* Ti2VSi2Ge [Cmmm]: HSE06 (remark: without LO-TO splitting) highest optical phonon frequency at Γ 401 cm-1
* FeCuN [P4/nmm]: PBEsol (remark: without LO-TO splitting) highest optical phonon frequency at Γ 498 cm-1
* Rb$_{2}$Te$_{5}$ [C2/m]: r²SCAN (remark: without LO-TO splitting) highest optical phonon frequency at Γ 168 cm-1
* YPt2Cu3 [Imm2]: MACE-MPA-0 (machine-learned potential) (remark: without LO-TO splitting) highest optical phonon frequency at Γ 273 cm-1
* Ba$_{2}$Ag [P$\bar{3}$m1]: PET-OMAD-S (machine-learned potential) (remark: without LO-TO splitting) highest optical phonon frequency at Γ 159 cm-1
* LuCuSe$_{2}$ [R$\bar{3}$m]: PBEsol (remark: without LO-TO splitting) highest optical phonon frequency at Γ 326 cm-1
* YTiN [P4/nmm]: MACE-MPA-0 (machine-learned potential) (remark: without LO-TO splitting) highest optical phonon frequency at Γ 483 cm-1
* NiWO4 [P2/c], +1.5% biaxial strain in the (100) plane: r²SCAN (remark: not the ground state; without LO-TO splitting) highest optical phonon frequency at Γ 870 cm-1; vs observed: unstrained NiWO4 (monoclinic wolframite, P2/c): highest zone-centre phonon = 892 cm⁻¹ (single crystal, 300 K, polarized Raman scattering)
* Ti3AuN [Pm-3m]: HSE06 (remark: doubtful: the cells may be in different spin or electronic states, so their differences needn't come from the stated change; without LO-TO splitting) highest optical phonon frequency at Γ 658 cm-1
* diindium sulfide (In$_{2}$S) [C2/m]: PET-OMat-S (machine-learned potential) (remark: without LO-TO splitting) highest optical phonon frequency at Γ 197 cm-1
* VTiSiC$_{3}$ [P3m1], strained +3.6% in shear between [11$\bar{2}$0] and [1$\bar{1}$00]: HISS (remark: without LO-TO splitting) highest optical phonon frequency at Γ 835 cm-1
* CdZn$_{3}$GeO$_{6}$ [R3m], at the lattice parameters of CdZn$_{3}$SnO$_{6}$: r²SCAN (remark: without LO-TO splitting) highest optical phonon frequency at Γ 560 cm-1